PBE0 run on CsVBr3 (#194), spins ferromagnetic finished: net spin moment = 0.6 Bohr magnetons per atom
PET-OMAD-S (machine-learned potential) run on ordered CdAl1.5Ga0.5S4 (#5), +4.5% biaxial strain in the (010) plane finished: volume per atom = 23 Å3/atom
DFT-PBEsol run on NbMoSe4, 2D sheet finished: cell length a = 3.354 Å, unit cell dimension b = 5.804 Å, mean nearest-neighbour distance = 2.539 Å, vertical distance between the top and bottom atoms = 3.370 Å, shortest Mo–neighbor distance in the first coordination shell = 2.531 Å, maximum first-shell bond length around molybdenum = 2.539 Å
DFT-PBEsol run on Si3Ge2Sn (P3m1), +2.4% biaxial strain in the (10-10) plane, other dimensions held finished: mean nearest-neighbour distance = 2.461 Å, shortest Ge–neighbor distance in the first coordination shell = 2.462 Å, maximum first-shell bond length around germanium = 2.583 Å
PBE+U run on Li5FeF8 (Cmmm) finished: heat of formation = -3.0 eV per atom
revPBE run on ordered GaP0.625As0.375 (#6), +1% biaxial strain in the (100) plane finished: strain energy Es = 2.056 meV/atom, mean in-plane normal stress in the tension-positive convention = 1.469 GPa
PBE+D3(BJ) run on NaSbTe2 (#166), +3.6% uniaxial strain along [0001] (remark: doubtful; without LO-TO splitting) finished: maximum zone-center phonon frequency (no LO-TO splitting) = 254 cm^-1
DFT-PBE run on ordered Sn0.2Si0.8C (#119), +5.4% shear strain between [100] and [001] finished: mean nearest-neighbour distance = 1.913 Å, shortest Sn–neighbor distance in the first coordination shell = 2.110 Å, maximum first-shell bond length around tin = 2.166 Å
PET-OMat-S+D3(BJ) (machine-learned potential) run on Ga2InN3 (P-3m1), +2% uniaxial strain along [11-20] finished: strain energy Es = 3.680 meV/atom, uniaxial stress (tension positive) = 5.240 GPa
MACE-MPA-0 (machine-learned potential) run on CuAl5 (#164), -4.5% uniaxial strain along [0001] (remark: without LO-TO splitting) finished: maximum zone-center phonon frequency (no LO-TO splitting) = 300 cm^-1
DFT-PBE run on wurtzite GaAs (P63mc), +2% biaxial strain in the (10-10) plane, other dimensions held finished: strain energy Es = 8.396 meV/atom, mean in-plane normal stress in the tension-positive convention = 2.730 GPa
r²SCAN+rVV10 run on SbBN2 (#160) finished: density of states within about 0.2 eV of the Fermi energy = 0.211 states/eV per atom, Fermi velocity averaged over the Fermi surface = 5.218 10⁵ m/s
DFT-PBEsol run on Ag5AsBr2 (R-3m), at 0.5 GPa finished: density of states within about 0.2 eV of the Fermi energy = 0.216 states/eV per atom
MACE-MPA-0 (machine-learned potential) run on B19 TiPt finished: heat of formation = -0.9 eV per atom
non-SCC DFTB (tight binding) run on 4H-SiC (P63mc), +0.5% biaxial strain in the (0001) plane finished: strain energy Es = 0.858 meV/atom, mean in-plane normal stress in the tension-positive convention = 2.554 GPa
GW (G0W0@PBEsol) run on zinc-blende ZnS (#216), -1% uniaxial strain along [111] finished: calculated smallest direct gap = 3.302 eV; vs lab value: unstrained ZnS (cubic, F-43m): band gap 3.68 eV (298 K)
Stillinger-Weber (force field) run on ordered Cd0.5Zn0.5S (#156), -1.2% uniaxial strain along [0001] finished: volume per atom = 22 Å3/atom
PBE+U run on Ca3ScFeO6 (#167) finished: net spin moment = 0.0 Bohr magnetons per atom
DFT (LDA) run on NiAs-type CoAs finished: volume per atom = 13 Å3/atom; vs lab value: CoAs (Cmcm): volume 13.43 Å³/atom (diffraction)
DFT-PBE run on ReNb (#221), at 4 GPa finished: volume per atom = 16 Å3/atom
PBE+D3(BJ) run on SbScSe2Te (R3m), on the lattice of SbGaSe2Te finished: average electron effective mass = 0.53 m0
revTPSS run on Fe2CoSi (#123) finished: net spin moment = 1.3 Bohr magnetons per atom; vs lab value: Fe2CoSi (F-43m): saturation moment per atom 1.3 μB (polycrystal, 1.8 K, SQUID magnetometry)
DFT-PBEsol run on Pb2Cd3S4Se (#44), +1.5% biaxial strain in the (001) plane finished: calculated smallest direct gap = 1.084 eV
PET-OMAD-S (machine-learned potential) run on Pb3SnSeTe3 (#123) finished: single-crystal elastic constant C44 = 8.05 GPa, Poisson's ratio νH in the Hill approximation = 0.280, longitudinal acoustic velocity (polycrystalline average) = 2.885 km s⁻¹, polycrystalline transverse sound velocity = 1.595 km s⁻¹, elastic Debye temperature θD = 167.2 K